First-principles data

crystal & space group & system & method & remark & result & lab value \\
\hline
ordered Hf$_{0.5}$Zr$_{0.5}$SeTe & P-3m1, no. 164 & (0001) biaxial strain, ε = +1% & r2SCAN+D3(BJ) & - & strain energy per atom 1.599 meV per atom; avg. in-plane stress (+ = tension) 1.036 GPa & - \\
ordered Zr$_{2.5}$Ti$_{1.5}$CoAg$_3$ & I4mm, no. 107 & at 10 GPa & DFT (PBEsol) & - & V/N 16 A^3/atom & - \\
Ga$_2$SbY & P4/mmm, no. 123 & - & SevenNet-l3i5 (machine-learned potential) & - & bulk modulus K 56 GPa & - \\
Hf3Zr2TaN6 & P3m1 & - & r2SCAN meta-GGA & - & bulk modulus K 282 GPa & - \\
ordered Mg$_{0.2}$Cd$_{0.8}$S$_{0.6}$Te$_{0.4}$ & R3m, no. 160 & - & PET-OMat-S (machine-learned potential) & - & bulk modulus K 43 GPa & - \\
Co$_2$FeNi$_2$ & R3m, no. 160 & ε$_{biax}$ = +1.5% in the (0001) plane, all other strains zero & HSEsol & doubtful: the cells may be in different spin or electronic states, so their differences needn't come from the stated change & magnetization M 1.7 μ_B/atom & - \\
Mo$_7$Ru & Im-3m, no. 229 & - & DFT (PBEsol) & - & ν (Hill average) 0.325; v$_L$ (polycrystal) 6.397 km/s; v$_t$ (polycrystal) 3.260 km/s; Debye temperature from elastic wave velocities 439.9 K & - \\
Zr4CrN5 & R-3m & +3.6% uniaxial strain along [0001], other dimensions held & TASK & - & average DOS within approximately ±0.2 eV of the Fermi level 0.331 states/eV per atom; degree of spin polarisation around E$_F$ 4.48 %; largest single-site spin moment (m$_{max}$) 2.951 μB & - \\
Fe$_5$Si & P-3m1, no. 164 & (0001) biaxial strain, ε = -0.5% & r2SCAN+rVV10 & - & average DOS within approximately ±0.2 eV of the Fermi level 0.647 states/eV per atom; degree of spin polarisation around E$_F$ -44.36 %; largest single-site spin moment (m$_{max}$) 2.637 μB & - \\
B2 AlIr & Pm-3m, no. 221 & [001] axis strained by +1.5%, remaining dimensions unchanged & r2SCAN meta-GGA & - & avg. NN distance r$_{NN}$ 2.606 angstrom; d$_{min}$(Ir–first shell) 2.606 angstrom; maximum first-shell Ir–neighbour separation r$_{max}$ 2.606 angstrom & - \\
PtCu5Al4 & P3m1 & -1.2% biaxial strain in the (0001) plane & SevenNet-l3i5 (machine-learned potential) & - & strain energy per atom 2.952 meV per atom; avg. in-plane stress (+ = tension) -2.966 GPa & - \\
Co$_{12}$Mo$_2$TaW & P-6m2, no. 187 & (0001) biaxial strain, ε = -2% & PBEsol+DMFT & - & calculated E$_g$ 0.0 eV & - \\
C$_4$CrHfZr$_2$ & P-1, no. 2 & C2/m ordering & r2SCAN meta-GGA & - & V/N 12 A^3/atom & - \\
Ag$_2$BeSSiTe$_3$ & P1, no. 1 & - & PET-OMat-S (machine-learned potential) & - & bulk modulus K 48 GPa & - \\
Pt$_2$S$_8$VZr & P3m1, no. 156 & at 1.5 GPa & HSE06+D3(BJ) & - & calculated E$_g$ 0.0 eV & - \\
ThCr2Si2-type BaPd2As2 & I4/mmm & - & DFT-LDA & - & calculated E$_g$ 0.0 eV & band gap = 0 eV (a metal, no gap) \\
vanadium dioxide(R) & - & 90° magnetic spiral & DFT (PBEsol) & doubtful & largest single-site spin moment (m$_{max}$) 0.680 μB & - \\
Au5NiSb & P4/mmm & on the lattice of Au5NiAs & HSE06 hybrid DFT & - & average DOS within approximately ±0.2 eV of the Fermi level 0.409 states/eV per atom; G$_{Hill}$ 23.40 GPa; Hill-averaged Young's modulus 66.70 GPa; elastic stiffness coefficient c$_{11}$ 187.2 GPa; elastic stiffness coefficient c$_{12}$ 105.7 GPa; elastic stiffness coefficient c$_{13}$ 152.6 GPa & - \\
copper zinc germanium selenide & Aem2, no. 39 & - & PET-MAD-S 1.6 (machine-learned potential) & - & v$_t$ (polycrystal) 2.207 km/s; Debye temperature from elastic wave velocities 262.9 K & Cu2ZnGeSe4 (I-42m): Debye temperature = 260 K (polycrystal, from elastic constants, from ultrasonic pulse-echo speeds of sound) \\
Cr3Si-type PtV$_3$ & - & - & DFT (PBEsol) & - & V/N 14 A^3/atom & volume = 13.95 Å³/atom (diffraction) \\
ordered Cd$_{0.8}$Zn$_{0.2}$O & I4, no. 79 & - & MACE-MPA-0 (machine-learned potential) & - & G$_{Hill}$ 42.84 GPa; Hill-averaged Young's modulus 114.9 GPa; elastic stiffness coefficient c$_{11}$ 190.3 GPa; elastic stiffness coefficient c$_{12}$ 102.2 GPa; elastic stiffness coefficient c$_{13}$ 95.43 GPa; elastic stiffness coefficient c$_{33}$ 138.8 GPa & - \\
InPt5Pd2 & I4/mmm & - & MACE-MPA-0 (machine-learned potential) & - & E$_f$ -0.2 eV per atom & - \\
ScCoC & P42/mmc & spins ferromagnetic & WC & doubtful & largest single-site spin moment (m$_{max}$) 0.288 μB & - \\
Cu$_3$Mo$_3$Pt$_2$ & R32, no. 155 & - & HSE06 hybrid DFT & - & average DOS within approximately ±0.2 eV of the Fermi level 0.356 states/eV per atom & - \\